Computed values

PET-OMat-S (machine-learned potential) gives Fe5S4 (I4/m) (remark: doubtful: it relaxed to a cell whose proportions differ from the given one's by over 8%) a C44 of 51.64 GPa, a frequency of the highest optical mode at Γ in the computed cell of 403.0 cm^-1, a Voigt-Reuss-Hill Poisson ratio ν_VRH of -0.294, a polycrystalline longitudinal sound velocity of 3.534 km s⁻¹, a polycrystalline transverse sound velocity of 2.768 km s⁻¹ and a Debye temperature ΘD from the average sound velocity of 372.1 K.
PBEsol gives Li2NaKTe2 (P4mm) a hole effective mass mh* harmonically averaged over directions of 0.536 m₀, a G_Hill of 12.06 GPa, a VRH-averaged elastic modulus E of 30.77 GPa, a C11 of 46.46 GPa and a C12 of 7.82 GPa.
r2SCAN gives Ga7NP6 (I-4m2) an electron effective mass of 0.19 m₀.
r²SCAN-L gives V2Os (P-3m1) a mean atomic volume of 13.5 Å³ per atom.
MACE-MPA-0 (machine-learned potential) predicts that Cr3C (Immm) (remark: without LO-TO splitting) has a maximum zone-center phonon frequency (no LO-TO splitting) of 589 cm^-1.
PET-OMat-S (machine-learned potential) gives alpha-lithium boron nitride (at 15 GPa) a mean atomic volume of 8.0 Å³ per atom. When Li3BN2 (P42/mnm) at ambient pressure is measured, the volume is 9.45 Å³/atom (diffraction).
r2SCAN predicts that Y2ZnO4 (Cmcm) has an E_f of -2.96 eV atom⁻¹.
PBEsol gives Mo2Zr2CN (P2/m) a mean atomic volume of 13.9 Å³ per atom.
PET-OMat-S (machine-learned potential) predicts that Cu3Au-type SnPt3 has a softest optical mode frequency at q = 0 (negative if unstable) of 80.48 cm^-1.
r2SCAN predicts that GaAl2BP4 (Pm) has a P-site bond distance averaged over the first neighbor shell of 2.229 Å.
r2SCAN gives Cd3HgZn2Te6 (P3m1) a hole effective mass mh* harmonically averaged over directions of 0.193 m₀.
r2SCAN predicts that Ta3Te (Pm-3n) has a mean atomic volume of 18.3 Å³ per atom.
MACE-MPA-0 (machine-learned potential) gives PdTaTi2 (P4/mmm) an E_f of -0.33 eV atom⁻¹.
N12 gives GaN (R3m) (at 7.5 GPa) an average ε∞ of 5.449, a direction-averaged n(0) of 2.334 and a birefringence (ne − no) of 0.015. When GaN (P63mc) at ambient pressure is measured, the electronic permittivity is 5.35. When GaN (hexagonal, P63mc) at ambient pressure is measured, the refractive index is 2.4.
r2SCAN gives Hg5S3SeTe (R3m) a softest optical mode frequency at q = 0 (negative if unstable) of 13.57 cm^-1.
r²SCAN+D3(BJ)-ATM predicts that ZnCu2Sc3 (P4/mmm) (+1% uniaxial strain along [110]) has a mean atomic volume of 17.3 Å³ per atom.
PET-OMat-S (machine-learned potential) predicts that Bi3AuCu2Ca6 (Immm) has a mean atomic volume of 27.4 Å³ per atom.
PBEsol predicts that Ba2SnS3 (P-3m1) has a C13 of 40.88 GPa, a C33 of 73.13 GPa, a C44 of 38.21 GPa, a Voigt-Reuss-Hill Poisson ratio ν_VRH of 0.286, a polycrystalline longitudinal sound velocity of 4.270 km s⁻¹ and a polycrystalline transverse sound velocity of 2.336 km s⁻¹.
LDA predicts that TiRhAl2 (I4/mmm) (at 4.5 GPa) has a mean atomic volume of 13.7 Å³ per atom.
MN15-L predicts that Nb2MoTaTi2C6 (C2) (-1.5% biaxial strain in the (001) plane) has a computed band gap of 0.00 eV.
Stillinger-Weber (force field) gives Hg7Se6Te (R3m) (at 1 GPa) a softest optical mode frequency at q = 0 (negative if unstable) of 18.14 cm^-1.
r2SCAN predicts that Ga2PSb (P3m1) (+0.5% uniaxial strain along [1-100]) has a DOS near EF (about ±0.2 eV) of 0.024 states/eV per atom, a total energy per atom referenced to zero strain of 0.207 meV per atom and a longitudinal stress in uniaxial tension (+) or compression (−) of 0.537 GPa.
HSE06 gives zinc blende boron phosphide (F-43m) (-2% biaxial strain in the (110) plane) a computed minimum direct band gap of 4.146 eV. As measured, BP (F-43m) has a smallest direct gap of 4.25 eV (film, photo- and electroreflectance).
PET-OMAD-S (machine-learned potential) gives fergusonite lanthanum niobate (C2/c) (+1.2% biaxial strain in the (001) plane) a mean atomic volume of 14.1 Å³ per atom. When unstrained LaNbO4 (C2/c) is measured, the volume is 13.95 Å³/atom (diffraction).